Simulation summary

Q: What does PBEsol give for a neutral Sc self-interstitial in Ba2IrO6Sc (Fm-3m, no. 225) (30-atom cell)?
A: The density of states within about 0.4 eV of the Fermi energy is 0.278 states/eV per atom, the spin polarization ratio near the Fermi energy is -29.97 %, the net spin magnetization integrated over the cell is 2.933 μB and the maximum local spin moment is 0.773 μB.

Task: estimate the optPBE-vdW result for a neutral Ti-site vacancy (site 1 of 3) in C4Ti7V (R3m, no. 160) (24-atom cell).
Answer: density of states within about 0.4 eV of the Fermi energy 0.702 states/eV per atom

Q: What does r2SCAN+SOC give for a neutral Si-site vacancy in CMo2Si (P-6m2, no. 187) (36-atom cell)?
A: The density of states within about 0.4 eV of the Fermi energy is 0.526 states/eV per atom.

Q: What does HSE06 give for NiTi2W (Fm-3m, no. 225)?
A: The density of states within about 0.4 eV of the Fermi energy is 0.405 states/eV per atom.

Q: What does r²SCAN give for a neutral Ta self-interstitial in NbSi2TaY2 (P-4m2, no. 115) (24-atom cell)?
A: The density of states within about 0.4 eV of the Fermi energy is 0.598 states/eV per atom.

Experimentally, Cu3Fe4LaO12 (Im-3) has an ordered moment of 4.03 μB (for Fe, 50 K, neutron powder diffraction).
Task: estimate the r²SCAN result for quadruple perovskite Cu3Fe4LaO12 (remark: doubtful).
Answer: density of states within about 0.4 eV of the Fermi energy 0.223 states/eV per atom, spin polarization ratio near the Fermi energy 35.11 % and maximum local spin moment 3.483 μB

Task: estimate the r²SCAN result for Co on the Pt site in L12 Pt3Ti (1 in 24).
Answer: density of states within about 0.4 eV of the Fermi energy 0.557 states/eV per atom

Q: What does r2SCAN+rVV10 give for In on the Pd site in AgPd2Sr2 (P4/mbm, no. 127) (1 in 12)?
A: The density of states within about 0.4 eV of the Fermi energy is 0.421 states/eV per atom.

Q: What does OFR2 give for Ir4La2Si3V (P-4m2, no. 115)?
A: The density of states within about 0.4 eV of the Fermi energy is 0.649 states/eV per atom, the spin polarization ratio near the Fermi energy is -5.36 % and the maximum local spin moment is 0.633 μB.

Task: estimate the r²SCAN result for a neutral Ga-site vacancy in CuGa2V (P4/mmm, no. 123) (32-atom cell).
Answer: density of states within about 0.4 eV of the Fermi energy 0.412 states/eV per atom

Q: What does PBEsol give for Pb on the Ge site in CoGeO6Tl2 (R3, no. 146) (1 in 4)?
A: The density of states within about 0.4 eV of the Fermi energy is 0.352 states/eV per atom, the spin polarization ratio near the Fermi energy is -71.22 %, the net spin magnetization integrated over the cell is 12.6 μB and the maximum local spin moment is 2.577 μB.

Task: estimate the HSE06 result for a neutral Ag-site vacancy in AgRh2Sc3 (P4/mmm, no. 123) (24-atom cell).
Answer: density of states within about 0.4 eV of the Fermi energy 0.459 states/eV per atom